Computed values

compound  space group  system  method  remark  result  measured
wurtzite MgSe  P63mc  -  r²SCAN+D3(BJ)  -  mean atomic volume 25.7 A^3/atom  -
NiPtSi2  -  (010)-oriented film, roughly 12 angstroms thick, using the ordered phase's crystallographic axes, outermost platinum atoms replaced by cobalt  PBEsol  -  density of states within about 0.2 eV of the Fermi energy 0.462 states/eV per atom  -
monoclinic AlNbO4  C2/m  (100) surface, 11.6 Å film  PET-OMAD-S (machine-learned potential)  -  specific surface energy 1.45 J/m2  -
zirconium ditelluride  #164  -  r²SCAN+D3(BJ)+SOC  -  density of states within about 0.2 eV of the Fermi energy 0.281 states/eV per atom; average Fermi velocity 5.050 10⁵ m/s  -
RhGe  P63mc  (11-20) surface, 5.6 Å film  LDA  doubtful: it includes the strain energy of another functional's geometry  specific surface energy 0.67 J/m2  -
ordered Cs0.5K0.5Br  #166  (11-20)-oriented surface, 5.0 Å thick layer  HSE06@PBE  -  calculated bandgap 5.17 eV  -
magnesium chromite  #141  neutral interstitial hydrogen (H(i)), supercell of 28 atoms  PBEsol  -  calculated largest spacing between adjacent energy levels near the Fermi level 0.516 eV; calculated E_gap (HOMO-LUMO) 0.318 eV  MgCr2O4 (Fd-3m): band gap 3.47 eV (nanostructure, UV-vis absorbance)
1T-Nb2CS2  #164  isolated sheet, 2-layer slab  PBE+D3(BJ)  -  vacuum work function 5.59 eV  -
PdNi5  -  (100) film, about 8 Å thick ({110} on the underlying cubic axes), with Mn for the outermost Ni  PBEsol  -  ⟨dNN⟩ 2.446 Å; thickness d from the bottommost to the topmost atom 6.376 Å; nearest-neighbour distance from a substitution site to the rest of the slab 2.418 Å  -
ordered Hf0.5Zr0.5Ge0.5Si0.5O4  #82  neutral missing hafnium atom (v(Hf)), supercell of 48 atoms  PBEsol  -  mean radial shift ⟨Δr⟩ of the defect's first neighbours (negative if inward) 0.157 Å; largest displacement of a host atom 0.263 Å  -
tetragonal PTO  -  neutral missing lead atom (v(Pb)), +0.5% biaxial (001) strain, 30-atom supercell, elemental reference states  SevenNet-l3i5 (machine-learned potential)  -  formation energy E_f 3.81 eV  -
AlIn2P2Sb  #107  (100)-oriented surface, 3.7 Å thick layer  PBE  -  ⟨dNN⟩ 2.457 Å; slab thickness between the outermost nuclei 3.664 Å; shortest interatomic contact 2.301 Å  -
Ni4CoGd  #65  -  r2SCAN  doubtful: it includes the strain energy of another functional's geometry  formation energy -0.21 eV/atom  -
strontium chromate  #14  (001)-oriented surface, 3.4 Å thick layer  PBEsol  doubtful  ⟨dNN⟩ 1.781 Å; slab thickness between the outermost nuclei 3.166 Å; shortest interatomic contact 1.626 Å  -
ordered Sn0.5Si0.5O2  #31  (100)-oriented surface, 4.4 Å thick layer  PBEsol  -  conduction band minimum below the vacuum level 6.82 eV  -
InTe  P-6m2  -  r²SCAN+D3(BJ)  -  lattice constant a 4.318 Å; lattice parameter c 17.83 Å; D_calc 5.594 g/cm3; ⟨dNN⟩ 2.814 Å; average interlayer distance d 8.914 Å  InTe (I4/mcm): density 6.29 g/cm³ (298 K)
Th3Y  #221  (111)-oriented surface, 5.7 Å thick layer  PBEsol  -  calculated bandgap 0.00 eV  -
1T-titanium diselenide  -  -  PBE  -  density of states within about 0.2 eV of the Fermi energy 0.311 states/eV per atom; average Fermi velocity 4.195 10⁵ m/s  -
Bi3SbSe6  -  neutral Se vacancy (site 1 of 6) in a sheet, 20-atom cell  PBEsol  doubtful  conduction band minimum below the vacuum level 4.82 eV  -
ordered Hf0.5Zr0.5O2  #88  neutral missing oxygen atom (v(O)), 24-atom host supercell, chemical potentials taken from the elemental phases  PBE  -  formation energy E_f 5.91 eV  -
MoTiS2Se2  #156  -  LDA  -  density of states within about 0.4 eV of the Fermi energy 0.301 states/eV per atom  -
AgPd3  #139  (100)-oriented surface, 5.8 Å thick layer  PBEsol  -  vacuum work function 5.06 eV  -
MgHg2STe2  #44  (100)-oriented surface, 4.5 Å thick layer  PBE  -  ionization potential 5.23 eV  -
Ge2BiSbTe5  #8  (010)-oriented surface, 12.1 Å thick layer  r2SCAN  -  conduction band minimum below the vacuum level 3.98 eV  -
Sn2Cu3Ag3  #6  -  AM05  -  density of states within about 0.4 eV of the Fermi energy 0.242 states/eV per atom  -
wurtzite ZnSe  P63mc  (11-20) surface, 6.1 Å film  PET-MAD-S 1.6+D3(BJ) (machine-learned potential)  -  specific surface energy 0.57 J/m2  ZnSe (F-43m): surface energy 0.6 J/m² ((110) face, fracture energy, fracture experiments)
WK2Br6  #225  -  r2SCAN  -  mean atomic volume 31.0 A^3/atom  -
ordered SnSe0.5Te0.25S0.25  #12  -  PBEsol  -  D_calc 6.161 g/cm3; ⟨dNN⟩ 2.951 Å; lattice constant a 14.09 Å; unit-cell edge length b 4.232 Å; lattice parameter c 7.264 Å; conventional unit cell angle β 99.47 deg  -
FeZr2  #140  neutral missing iron atom (v(Fe)), Zr-rich environment, 24 atoms per supercell  PBEsol  -  formation energy E_f 1.21 eV  -
boron arsenide  #194  isolated sheet, 1 ML  LDA  -  cleaving energy 0.17 J/m2  -
SnGe  R-3m  (0001) surface, 14.1 Å film, hydrogen-capped  PBE+D3(BJ)  -  ionization potential 4.55 eV  -
zincblende indium nitride  -  -  GFN1-xTB (tight binding)  -  polycrystalline longitudinal sound velocity 4.391 km/s; transverse acoustic velocity vT in polycrystalline form 2.235 km/s; θD from elastic constants 287.6 K  InN (P63mc): Debye temperature 660 K (298 K)